{"formula": "La2SeSTe4", "sg": "Pm", "xc": "rev-vdW-DF2", "cell volume per atom [Å3/atom]": 29.1}
{"formula": "Y2VAsO8", "sg": "I-4m2", "xc": "revTPSS", "cell volume per atom [Å3/atom]": 13.4}
{"formula": "Si4C", "sg": "R-3m", "xc": "r²SCAN", "cell volume per atom [Å3/atom]": 16.0}
{"formula": "LuB2C2", "sg": "No. 127", "measured": "volume 9.76 Å³/atom (diffraction)", "xc": "r²SCAN", "cell volume per atom [Å3/atom]": 9.7}
{"formula": "SnHfS3", "sg": "No. 62", "measured": "volume 23.42 Å³/atom (diffraction)", "xc": "GGA-PBEsol", "cell volume per atom [Å3/atom]": 22.9}
{"formula": "V4AuC2S", "sg": "P-6m2", "xc": "SevenNet-0 (machine-learned potential)", "cell volume per atom [Å3/atom]": 12.0}
{"formula": "Ba2Mg2P2O", "sg": "No. 139", "xc": "SevenNet-l3i5 (machine-learned potential)", "cell volume per atom [Å3/atom]": 23.0}
{"formula": "mercuric oxide (HgO)", "sg": "No. 5", "measured": "HgO (Imm2): volume 16.13 Å³/atom (diffraction)", "xc": "r²SCAN+D3(BJ)", "cell volume per atom [Å3/atom]": 16.2}
{"formula": "Sc4TaP5", "sg": "Immm", "xc": "r²SCAN", "cell volume per atom [Å3/atom]": 18.0}
{"formula": "Zr6ZnBiSb", "sg": "No. 174", "xc": "r²SCAN", "cell volume per atom [Å3/atom]": 22.4}
{"formula": "Ru3RhAl4", "sg": "No. 139", "xc": "r²SCAN", "cell volume per atom [Å3/atom]": 13.2}
{"formula": "Sc2Te3", "sg": "R-3", "measured": "Sc2Te3 (Fddd): volume 29.41 Å³/atom (298 K, diffraction)", "xc": "r²SCAN", "cell volume per atom [Å3/atom]": 30.7}